[PET-MAD-S 1.6 (machine-learned potential)] YLuB4C4 (space group P4/m): formation energy = -0.56 eV/atom
[EAM (force field)] Fe2CoNi (space group P4/mmm): lowest optical phonon at the zone centre (negative if imaginary) = 139.5 cm⁻¹
[PBE] TaNbP2 (space group Imm2), +1.5% uniaxial strain along [010]: theoretical band gap = 0.00 eV
[LDA] ordered ZnS0.5Se0.5 (space group P3m1), [11-20] axis strained uniaxially by -1%: energy relative to the unstrained cell = 0.632 meV/atom, uniaxial stress, positive in tension = -0.950 GPa
[PET-OMAD-S (machine-learned potential)] Si8C7Ge (space group Pm), (001) biaxial strain, ε = +0.5%: volume = 11.5 Å³/atom
[PBEsol] Mn2FeCoNi12 (space group Pmmm): density of states within about 0.4 eV of the Fermi level = 1.056 states/eV per atom, spin polarisation near the Fermi level = -35.15 %, largest spin moment on one atom = 3.235 μB
[PBEsol] Ga4Al4N7Sb (space group Cm): volume = 12.5 Å³/atom
[r2SCAN] MgCd2S2Se (space group P3m1) (remark: doubtful: it includes the strain energy of another functional's geometry): formation energy = -1.03 eV/atom
[HSE06] LiCuIn2Se4 (space group I-4), (001) biaxial strain, ε = -1.2%: theoretical smallest direct gap = 1.375 eV; vs experiment: unstrained LiCuIn2Se4 (alloy, I-42d): band gap = 1.5 eV
[rev-vdW-DF2] CdSiNCl (space group P3m1): formation energy = -0.12 eV/atom
[LDA+U] TaSbO5 (space group I4mm) (remark: without LO-TO splitting): highest zone-center phonon frequency = 1017 cm-1
[MACE-MPA-0+D3(BJ) (machine-learned potential)] Al2NP (space group R3m): lowest optical phonon at the zone centre (negative if imaginary) = 156.1 cm⁻¹